Simulation summary

| Formula | Space group | Case | expt. | Method | Remark | Result |
|---|---|---|---|---|---|---|
| Zr3W3N4 | C2 | (100) surface, 15.7 Å film | - | r2SCAN meta-GGA | - | near-Fermi-level density of states (DOS, window half-width ≈ 0.2 eV) 0.473 states/eV per atom |
| MoMn₂Ga | P4/mmm | tungsten substituting for molybdenum, 25% W substitution | - | DFT (PBEsol) | doubtful | net spin magnetization integrated over the cell 2.272 Bohr magnetons |
| TiTaPtAl3 | Amm2 | Ir substituting for Pt, 1 in 6 | - | MACE-MPA-0 (machine-learned potential) | - | ΔE_sub 0.51 eV |
| AgAuAl2O4 | C2/m | - | - | DFT (PBEsol) | - | volume 11.0 Å^3/atom |
| NiAuAgIn2 | P3m1 | neutral In vacancy (next to 3 Ag, 3 Au, 3 In and 2 Ni), 30-atom cell | - | N12 | - | near-Fermi-level density of states (DOS, window half-width ≈ 0.4 eV) 0.489 states/eV per atom |
| Cd₂In₂O₅ | R3m | - | - | HSE06 hybrid DFT | - | electron effective mass m* 0.20 m_0 |
| FePdSb4 | P21/c | (010) surface, 9.5 Å film | - | r²SCAN+rVV10 | doubtful: the cells may differ in a second way, such as a distortion that only some of them made, so their differences needn't come from the stated change | WF 4.50 eV |
| HfTi₂Te₆ | P-31c | - | - | r²SCAN+D3(BJ) | - | near-Fermi-level density of states (DOS, window half-width ≈ 0.4 eV) 0.442 states/eV per atom |
| pyrochlore Gd₂Sn₂O₇ | - | - | band gap 4.9 eV (experimental value quoted from Pei et al.), ordered moment 6 μB (pyrochlore, for Gd, 0.1 K, powder neutron diffraction) | PBE0 | - | computed largest energy gap near the Fermi level 5.198 eV; computed electronic gap between occupied and empty levels 5.198 eV; maximum local spin moment 6.928 Bohr magnetons |
| ScGa₂AlO₆ | C2/c | - | - | DFT (PBEsol) | - | formation energy from the elements -2.63 eV/atom |
| NiCuTe | P4/nmm | (0 0 1)-oriented surface, 11.5 Å slab | - | HSE06 hybrid DFT | doubtful: it includes the strain energy of another functional's geometry | surface formation energy 0.44 J m⁻² |
| RuSn₄ | Ccce | (0 1 0)-oriented surface, 11.8 Å slab | - | r2SCAN meta-GGA | - | average nearest-neighbor distance ⟨dNN⟩ 2.710 Å; vertical distance between the film's topmost and bottommost nuclei 8.558 Å; minimum nearest-neighbour distance 2.682 Å |